r2SCAN+SOC gives NiAs-type PtSb an energy of formation of -0.38 eV/atom. When it is measured, the formation enthalpy is -105 kJ/mol (298.15 K, direct synthesis calorimetry).
r2SCAN+rVV10 predicts that trigonal Ga2P2SnO8 in P-3, No. 147 has a hole mass (harmonic mean over directions) of 1.821 m_e.
GGA-PBEsol gives GaAl2N3 in P3m1 a static permittivity of 9.0.
GGA-PBEsol gives tetragonal BeCdSi2As4 in I-4, No. 82 an elastic Debye temperature of 360.4 K.
DFT-LDA predicts that monoclinic LiZr3O6 in Cm, No. 8 has a computed band gap of 0.00 eV.
optB88-vdW predicts that tetragonal Ti2SiSbTe2 in P-4m2, No. 115 has a computed band gap of 0.00 eV.
HSE gives NaCu2VS4 in P-42m (-1.2% uniaxial strain along [110]) a computed band gap of 1.98 eV.
r²SCAN predicts that orthorhombic Mg2PN3 in Cmc21, No. 36 (+1.5% uniaxial strain along [001], other dimensions held) has a median energy of the optical transitions of 9.813 eV, an energy relative to the unstrained cell of 1.365 meV/atom and a uniaxial stress, positive in tension of 3.098 GPa.
r²SCAN predicts that Co2ZrSi2 in I4/mmm (-1% uniaxial strain along [100]) has a lattice constant c of 9.625 Å, a density of 6.665 g/cm³, a mean distance to the nearest neighbour of 2.349 Å, a shortest distance from Co to its first shell of neighbours of 2.218 Å, a longest distance from Co to its first shell of neighbours of 2.228 Å and a mean transverse strain of 0.274 %.
r²SCAN predicts that PbNb6O16 in Amm2 has an energy of formation of -2.76 eV/atom.
GGA-PBEsol gives trigonal diiron silicide in P-3m1, No. 164 (+0.5% biaxial strain in the (0001) plane) a strain normal to the (0001) plane of -0.303 %.
HSE12 gives chalcopyrite silver indium ditelluride (at 3 GPa) a computed band gap of 1.41 eV. As measured, AgInTe2 (I-42d) at ambient pressure has a band gap of 1.0 eV.